| formula | space group | system | experimental value | functional | bulk modulus [GPa] |
|---|---|---|---|---|---|
| LaAuSb2 | P4/nmm | - | - | PBE+D3 | 74 |
| MgTiNiRh | F-43m | - | - | r2SCAN | 153 |
| Ti4Mn3Al | P4/mmm | - | - | r2SCAN | 132 |
| rhombohedral GeTe | - | - | bulk modulus = 49.9 GPa | MS2, Reuss's bound, as under hydrostatic pressure | 43 |
| Li | Im-3m | - | bulk modulus = 12.1 GPa (bcc, single crystal, from stiffness constants) | vdW-DF2 | 15 |
| Fe9ZnGe2 | I4/mmm | - | - | r2SCAN | 159 |
| β-PdH | - | r²SCAN-relaxed geometry | bulk modulus = 159 GPa (X-ray diffraction to 100 GPa) | RPA | 200 |
| bilayer nickelate La3Ni2O6 | - | - | - | r²SCAN+U | 140 |